Computed values

Formula; Space group; System; Method; Hill-averaged Poisson ratio; Aggregate compressional wave velocity VP [km/s]; Polycrystalline transverse sound velocity [km/s]; θD from the mean sound velocity [K]; expt.
rock-salt RbBr; Fm-3m; -; DFT (PBEsol); 0.287; 2.608; 1.426; 138.3; Poisson's ratio 0.297 (rock salt, single crystal, 300 K, Hill average of measured single-crystal constants, ultrasonic pulse), longitudinal speed of sound 2.59 km/s (at 298 K), transverse speed of sound 1.4 km/s (at 298 K), Debye temperature 130 K (measured at about half the Debye temperature)
A15 Nb₃Si; Pm3̄n; -; DFT (PBEsol); 0.298; 6.365; 3.414; 448.6; Debye temperature 310 K (A15)
rock salt BaO; Fm3̄m; -; DFT-LDA; 0.296; 4.735; 2.549; 310.4; Poisson's ratio 0.282 (rock salt, 280 K, adiabatic, Hill average of single-crystal constants, ultrasonic pulse), longitudinal speed of sound 4.489 km/s (rock salt, 280 K, adiabatic, Hill average of single-crystal constants, ultrasonic pulse), transverse speed of sound 2.43 km/s (rock salt, 298 K, adiabatic, Hill average of single-crystal constants, ultrasonic pulse), Debye temperature 296.4 K (rock salt, 280 K, from elastic constants, Hill average of single-crystal constants)
rock salt CaSe; -; -; DFT-LDA; 0.230; 5.151; 3.050; 347.3; -
rock salt RbCl; -; -; DFT (PBEsol); 0.284; 3.124; 1.716; 174.1; Poisson's ratio 0.299 (rock salt, 298 K, Hill average from single-crystal stiffnesses, ultrasonic pulse), longitudinal speed of sound 3.07 km/s (rock salt, 300 K, Hill average of single-crystal elastic constants, ultrasonic pulse), transverse speed of sound 1.65 km/s (rock salt, 300 K, Hill average of single-crystal elastic constants, resonance), Debye temperature 168.8 K
CsCl-type CsBr; -; -; DFT (PBEsol); 0.250; 2.488; 1.436; 140.8; Poisson's ratio 0.26 (cubic, polycrystal, 293 K), longitudinal speed of sound 2.491 km/s (CsCl type, single crystal, 286 K, Hill average of single-crystal constants, ultrasonic pulse), transverse speed of sound 1.413 km/s (CsCl type, single crystal, 286 K, Hill average of single-crystal constants, ultrasonic pulse), Debye temperature 123 K (CsCl structure, 298 K, from Debye-Waller factors, X-ray/neutron diffraction or Mossbauer)
diamond cubic Si; Fd3̄m; -; DFT (PBEsol); 0.231; 8.695; 5.145; 624.7; Poisson's ratio 0.27 (single crystal, in (100) plane), longitudinal speed of sound 9101 m/s, transverse speed of sound 5.3 km/s (cubic), Debye temperature 625 K (diamond type)
zinc blende CdTe; F4̄3m; at p = 3 GPa; DFT (PBEsol); 0.394; 3.409; 1.425; 151.0; "CdTe (F-43m) at ambient pressure: longitudinal speed of sound 3.08 km/s, Debye temperature 158 K (from elastic constants, from measured elastic constants); CdTe (zincblende, F-43m) at ambient pressure: Poisson's ratio 0.41, transverse speed of sound 1.7 km/s (300 K)"